Simulation summary

Crystal; Space group; Case; measured; Method; Remark; Result
OsLa₃; Cmcm; -; -; r2SCAN; -; enthalpy of formation -0.1 eV per atom
Zn₂NO₃Cl₃; C2; -; -; HSE06; -; computed Eg 5.5 eV
InAuMg; P-62m; -; -; r2SCAN; -; "density ρ 9.12 g/cm^3; cohesive energy of the solid 2.91 eV per atom; D(EF) 0.371 per eV per atom"
K₂PdCl₄ (potassium palladium(II) chloride); P4/mmm; -; highest zone-centre phonon 332 cm⁻¹ (powder, far-infrared spectrum); r²SCAN+rVV10; without LO-TO splitting; highest optical phonon frequency at Γ 326 cm⁻¹
Tl₂SnCl₆ (thallium hexachlorostannate); Fm-3m; temperature: 600, doping: 21; -; r²SCAN's bands with HSE06's correction to the gap (with spin-orbit coupling); -; computed bandgap including spin-orbit coupling (negative if the bands overlap) 3.47 eV
Tl₃SeO₃F; R3m; -; -; r²SCAN+rVV10; -; magnetic moment 0.0 Bohr magnetons per atom
ReTa₂Ti; Fm-3m; -; -; r2SCAN; -; cell volume per atom 17 Å³ per atom
SnSb2; P-3m1; -; -; PBEsol; -; "density ρ 7.08 g/cm^3; D(EF) 0.54 per eV per atom"
CsSn2F5; Fmm2; -; -; r²SCAN+rVV10; -; cell volume per atom 19 Å³ per atom
Na₂KPO₄; Pmn2₁; -; -; r²SCAN, of the electrons alone, at long wavelengths; -; "birefringence 0.001; refr. index 1.507"
sphalerite-type cadmium telluride; -; -; electronic permittivity 7.13; r2SCAN; -; "high-frequency dielectric constant 7.52; lowest zone-centre optical mode frequency 137 cm⁻¹; highest zone-centre phonon wavenumber with the longitudinal-optical (LO) correction 163 cm⁻¹"
RhSc₂Br₂; P-3m1; -; -; r²SCAN+rVV10; -; "energy width of the hyperbolic regime 0.00 eV; CIE 1976 a,b chroma 4; lightness L* 63; color coordinate a* -3; b* color value (+ yellow, − blue) 2; lowest plasma energy ħω_p over all polarisations 0.91 eV"